Computed values

Calculations on VCoNiSi3 [R3m] (+1.2% uniaxial strain along [0001]) with PET-OMat-S (machine-learned potential) yield a volume of 13.3 Å3/atom.
Calculations on Ge4ScBi3Te10 [No. 6] ((001) plane strained biaxially by +1.5%) with r²SCAN yield a volume of 33.4 Å3/atom.
Calculations on TlHg3O2 [No. 51] with GGA-PBE yield a volume of 28.0 Å3/atom.
With r2SCAN+D4, we obtain for nevskite (bismuth monoselenide) [No. 164] a volume of 30.1 Å3/atom. In the lab, BiSe (Fm-3m) shows a volume of 26.87 Å³/atom (diffraction).
Calculations on NbAg2 [P6422] (at 4.5 GPa) with GGA-PBE yield a volume of 17.4 Å3/atom.
Calculations on YNiPb3 [No. 65] with PET-OMat-S (machine-learned potential) yield a volume of 26.6 Å3/atom.
With GGA-PBE, we obtain for Co3InN [No. 221] a volume of 11.4 Å3/atom.
With PET-OMAD-S (machine-learned potential), we obtain for TiMoN2 [P-6m2] (at 4 GPa) a volume of 9.4 Å3/atom.
Calculations on MgScPtSi [No. 186] (-1.5% [1-100] uniaxial strain) with PET-MAD-S 1.6 (machine-learned potential) yield a volume of 17.4 Å3/atom.
Calculations on Mg4AuBi2Sb3 [No. 6] (+1.2% [100] uniaxial strain) with GGA-PBE yield a volume of 31.1 Å3/atom.
Calculations on In2Ga3YN6 [No. 156] with GGA-PBEsol yield a volume of 13.8 Å3/atom.
With CHGNet 0.3.0 (machine-learned potential), we obtain for Co4B3 [C2/c] (at 2.5 GPa) a volume of 8.3 Å3/atom.
Calculations on VNbO4 [No. 65] ((001) plane strained biaxially by +2%) with MACE-MPA-0 (machine-learned potential) yield a volume of 11.9 Å3/atom.
With GGA-PBEsol, we obtain for yttrium monoaluminate [No. 155] (at 4 GPa) a volume of 11.1 Å3/atom. In the lab, YAlO3 (P63/mmc) at ambient pressure shows a volume of 12.34 Å³/atom (diffraction).
With r²SCAN, we obtain for CoNiAu2Sn4 [No. 12] ((001) plane strained biaxially by -4.5%) a volume of 18.8 Å3/atom.
Calculations on KLaIrO4 [No. 107] with SevenNet-l3i5 (machine-learned potential) yield a volume of 14.3 Å3/atom.
With GGA-PBE, we obtain for ZrOS [P213] (+1.5% uniaxial strain along [111]) a volume of 15.9 Å3/atom. As measured, unstrained ZrOS (P213) has a volume of 15.40 Å³/atom (diffraction).
With PET-OMat-S (machine-learned potential), we obtain for Mn2PdNiSb2 [No. 189] a volume of 17.5 Å3/atom.
With Tersoff (force field), we obtain for SiGe [No. 8] a volume of 21.3 Å3/atom.
With PBEsol+D3(BJ), we obtain for indium monoantimonide-I a volume of 33.5 Å3/atom. In the lab, InSb (F-43m) shows a volume of 33.98 Å³/atom (diffraction).
Calculations on NbW2ReS8 [No. 25] (-0.8% [001] uniaxial strain) with GFN1-xTB (tight binding) (remark: doubtful: it relaxed to a cell whose proportions differ from the given one's by over 8%) yield a volume of 16.4 Å3/atom.
Calculations on ZnSnO2 [No. 187] with rev-vdW-DF2 yield a volume of 17.4 Å3/atom.
Calculations on cubic BaTiO3 [Pm-3m] with PW91 yield a volume of 13.1 Å3/atom. In the lab, BaTiO3 (Pm-3m) shows a volume of 12.86 Å³/atom (diffraction).
With PET-MAD-S 1.6 (machine-learned potential), we obtain for RuMoNiSi6 [No. 107] (at 4.5 GPa) a volume of 14.0 Å3/atom.
With PET-OMAD-S+D3(BJ) (machine-learned potential), we obtain for CsRbSnI6 [No. 216] a volume of 38.7 Å3/atom.
With LDA, we obtain for InGaSb2 [No. 156] a volume of 30.8 Å3/atom.
Calculations on Co4Zr4Ge7 [No. 139] with GGA-PBE yield a volume of 15.4 Å3/atom.
With GGA-PBEsol, we obtain for ZnCdW2O6 [No. 155] ((0001) plane strained biaxially by -1.5%) a volume of 11.0 Å3/atom.
With PBE+U, we obtain for LaMnTeO6 [No. 9] a volume of 13.9 Å3/atom.
Calculations on CsKSnCl6 [No. 216] (-1.6% [001] uniaxial strain) with MACE-MPA-0 (machine-learned potential) yield a volume of 32.0 Å3/atom.
With PW91, we obtain for Zn2SSe [No. 115] a volume of 21.7 Å3/atom.
With PET-MAD-S 1.6+D3(BJ) (machine-learned potential), we obtain for Sc3GaAl4N8 [R-3m] a volume of 9.4 Å3/atom.